Calculated properties

Q: What does DFT-PBE give for Ti₃HfSi₄ in Pm (-3% biaxial strain in the (001) plane)?
A: The volume is 15 A^3/atom.

Q: What does DFT (LDA) give for Sn₂In₃ in Fmmm (+0.8% biaxial strain in the (001) plane)?
A: The volume is 26 A^3/atom.

Task: estimate the PET-OMat-S (machine-learned potential) result for SnGe₅Se₂Te₄ in Cm.
Answer: volume 28 A^3/atom

Task: estimate the r²SCAN+D3(BJ) result for Sn₃MgO₄ in Pmm2.
Answer: volume 17 A^3/atom

Task: estimate the DFT-PBE result for AgW₆ in Fmmm.
Answer: volume 16 A^3/atom

Task: estimate the PET-OMat-S (machine-learned potential) result for CdZnSSe in R3m (-0.5% biaxial strain in the (0001) plane).
Answer: volume 25 A^3/atom

Q: What does GFN1-xTB (tight binding) give for Sn₃Ge₂ in P4/mbm (+0.5% uniaxial strain along [110])?
A: The volume is 19 A^3/atom.

Q: What does SevenNet-l3i5 (machine-learned potential) give for MoSiC₂ in P4̄m2 (remark: doubtful: it relaxed to a cell whose proportions differ from the given one's by over 8%)?
A: The volume is 11 A^3/atom.

Task: estimate the PET-OMat-S (machine-learned potential) result for B2 AlCo in Pm3̄m.
Answer: volume 12 A^3/atom

Task: estimate the DFT (LDA) result for h-BN in P63/mmc (at 2 GPa).
Answer: volume 8 A^3/atom
Experiment gives BN (P63/mmc) at ambient pressure a volume of 9.04 Å³/atom (diffraction).

Q: What does SevenNet-l3i5 (machine-learned potential) give for ZrHf₃N₂ in Amm2?
A: The volume is 16 A^3/atom.

Q: What does DFT-PBE give for SnZrCo₂H₆ in Amm2 (spins ferromagnetic)?
A: The volume is 9 A^3/atom.